Computed values

* AuCuFe₂O₄ [P6̄m2, no. 187], -1.2% biaxial strain in the (0001) plane: PBEsol (remark: doubtful: it relaxed to a cell whose proportions differ from the given one's by over 8%) computed band gap 0.00 eV
* Sn3Si2GeN8 [Cm], at 10 GPa: evGW0@r2SCAN computed band gap 2.62 eV
* Zr₃Co₃Zn₂Hg [Amm2, no. 38], Pm order with 50% unlike pairs: r2SCAN volume 16.2 Å³ per atom
* In2Al2P3Sb [Cm]: PBEsol hole mass (harmonic mean over directions) 0.193 m_e, shear modulus (Hill average) 33.52 GPa, Young's modulus (Hill average) 86.19 GPa, Poisson's ratio (Hill average) 0.286, Vickers hardness (empirical estimate) 5.061 GPa
* C₅H₄N₂O₃S₂ [P1̄, no. 2], -3.6% biaxial strain in the (001) plane, other dimensions held: rVV10 mean electron effective mass 2.26 electron masses
* La₆Sn₃Se₂ [I4/mmm, no. 139]: r2SCAN density of states within about 0.4 eV of the Fermi level 0.577 states/eV per atom
* MgZn₅S₄Se₂ [P3m1, no. 156], at 2 GPa: PBEsol computed smallest direct gap 1.667 eV
* TiRh₄Zn₂Ge [P4/mmm, no. 123], -2% biaxial strain in the (001) plane: PBEsol volume 13.3 Å³ per atom
* IrGa₂Al₆ [P6̄2m, no. 189]: r2SCAN density of states within about 0.2 eV of the Fermi level 0.277 states/eV per atom
* PbZn₃Se₃Te [Pmm2, no. 25]: HSE06 computed band gap 1.76 eV
* C₈H₆Br₄ [P1̄, no. 2], at 6 GPa: rVV10 volume 11.6 Å³ per atom [experiment: C8H6Br4 (P-1) at ambient pressure: volume 14.70 Å³/atom (100 K, diffraction)]
* Mg₂PbZnTe₄ [Pm, no. 6], +0.5% uniaxial strain along [100]: TPSSh computed smallest direct gap 2.064 eV, median energy of the optical transitions 4.674 eV